Calculated properties

Within HSE06, In2AlSbAs2 [No. 119] is found to have a theoretical Eg (direct) of 0.784 eV.
When CdF2 (Fm-3m) at ambient pressure is measured, the smallest direct gap is 8.4 eV. fluorite CdF2 (at p = 3 GPa) was studied in GW (G₀W₀@PBE), where its theoretical Eg (direct) equals 6.276 eV.
Within GW (G₀W₀@PBEsol), AlPO4 [I-4] (at 12 GPa) is found to have a theoretical Eg (direct) of 9.750 eV.
Within PBE+D3, MgZnSSe [No. 156] ((0001) biaxial strain, ε = -0.5%) is found to have a theoretical Eg (direct) of 1.692 eV.